Computed values

Formula; Symmetry; Case; Functional; Remark; Result; measured
Cu₂MnTe₂; No. 164; elements: metals; DFT (r2SCAN); relaxed again into space group P2/c; minimum swap energy ΔE_swap over pairs of unlike atoms 0.34 eV; -
Mg2As2O7·2H2O; P21/c; -; DFT (r2SCAN); -; "shear modulus G 38 GPa; Young's modulus 93 GPa"; -
CrB-type strontium monogermanide; -; -; DFT (r2SCAN); -; formation energy from the elements -0.72 eV per atom; -
Ho₂AlSi₂(011) slab; No. 71; -; DFT (r2SCAN); -; surface energy γ 1.29 J m⁻²; -
Y₂ZrO₅; No. 62; -; DFT (r2SCAN); -; formation energy from the elements -3.82 eV per atom; -
Y₄AgS₂(012) slab; No. 63; -; DFT (r2SCAN); -; surface energy γ 1.05 J m⁻²; -
beta-NaCaAlF₆(033̄2) slab; -; -; DFT (r2SCAN); -; surface energy γ 0.67 J m⁻²; -
Ho₄Pd₃AgAs₄; No. 6; -; DFT (r2SCAN); -; bulk modulus K 107 GPa; -
In₃GaP₄; No. 215; -; QSGW with the vertex; -; "QP energy gap at the vertex-corrected QSGW level 1.64 eV; minimum vertical gap E_g,dir at the vertex-corrected QSGW level 1.64 eV"; In0.75Ga0.25P (P63mc): band gap = 1.6 eV (nanostructure, 10 K, photoluminescence assigned to band-to-band emission)
Hf₃Zr₆O; No. 36; -; DFT (r2SCAN); -; net spin moment 0.00 μ_B/atom; -
Ca₂ZnN₂(110) slab; No. 139; -; DFT (r2SCAN); -; ionization potential (IP) 3.65 eV; -
Sc2RhIn; P4/mmm; (001) surface; the study of adsorption in HSE06 (starting from r²SCAN's structures); -; HSE06 adsorption energy of O -2.695 eV; -
Cu₂SnSe₂S(010) slab; No. 36; -; DFT (r2SCAN); -; surface energy γ 0.32 J m⁻²; -
Tl2HgSiSe4; I-42m; As on Se's site; the study of a defect (r²SCAN+rVV10, against HSE06's band edges, with one trapped carrier's self-interaction removed); -; defect formation enthalpy at mid-gap E_F under the growth conditions most favourable to the defect 0.79 eV; -
AuInF₆; No. 2; non-spin-polarized; DFT (r2SCAN); -; computed electronic band gap 2.03 eV; -
Bi₂In₄S₉; No. 11; -; a calculation of effective masses (r²SCAN on HSE06+D3's structure, without spin-orbit coupling); -; energy separation between the highest and second-highest valence bands at the VBM k-point 0.16 eV; -
CuIn2AsS2; I-4m2; interstitial Cu; a hydrogen-like model (on r²SCAN's band mass); a hydrogen-like estimate; "defect donor level below the conduction band edge 0.01 eV; depth ΔE of the deepest defect level from the closer of E_c and E_v 0.01 eV"; -
AgCu2PS4; Pmn21; -; hybrid DFT (HSE06); -; "valence band complexity factor N_v*K* from HSE06 1.0; smallest eigenvalue of the HSE06 hole effective mass tensor 0.57 m0; maximum effective mass of holes over all directions with the HSE06 hybrid functional 1.30 m0; minimum vertical separation between the two highest valence bands near the VBM (HSE06) 0.04 eV; assured hole Fermi surface complexity factor (HSE06) 1.0; assured hole density-of-states effective mass (HSE06) 0.74 m0"; -
Sb₃Te₂Se₂(001) slab; No. 12; -; r²SCAN+rVV10; -; surface energy γ 0.28 J m⁻²; -
La5Pt4; C2/m; (101) surface; DFT (r2SCAN); -; electron work function 3.01 eV; -
NbMo₃; No. 225; -; DFT (r2SCAN); -; formation energy from the elements -0.09 eV per atom; -
barium manganese fluoride; No. 36; -; r²SCAN+U; -; net spin moment 0.00 μ_B/atom; -
TlScZrSe₅; No. 63; -; r²SCAN+rVV10; -; bulk modulus K 41 GPa; -
MnPd₅; No. 189; -; DFT (r2SCAN); -; bulk modulus K 168 GPa; -
Ce₃FeC₃; No. 176; -; DFT (r2SCAN); -; formation energy from the elements -0.22 eV per atom; -
Ba₃Er₂O₅I₂; No. 139; -; DFT (r2SCAN); -; "density ρ 6.43 g/cm³; decomposition energy (negative if stable) 26 meV per atom"; -
Na2HgSiTe4; I-4; -; hybrid DFT (HSE06); -; computed minimum vertical gap between the valence and conduction bands 2.14 eV; -
CaPd₃O₄(211) slab; No. 223; slab: large; RPBE; -; "energy of hydrogen adsorption with the revised Perdew–Burke–Ernzerhof (RPBE) functional -1.12 eV; E_ads of CO (RPBE) -1.31 eV; H adsorption energy minus CO adsorption energy (RPBE) 0.19 eV"; -
K2MgO2; Ibam; -; DFT (r2SCAN); -; "density ρ 2.65 g/cm³; decomposition energy (negative if stable) 11 meV per atom; cohesive energy of the solid 3.71 eV per atom"; -
Na₂B₂Se₇; No. 15; -; DFT (r2SCAN); -; net spin moment 0.00 μ_B/atom; -
NiAl₃₁Bi₁₆P₁₆; No. 5; -; r²SCAN+rVV10; the magnetic order is undecided; net spin moment 0.02 μ_B/atom; -
KVOF₄; No. 14; -; GW (G₀W₀@r²SCAN); -; computed electronic band gap 7.30 eV; -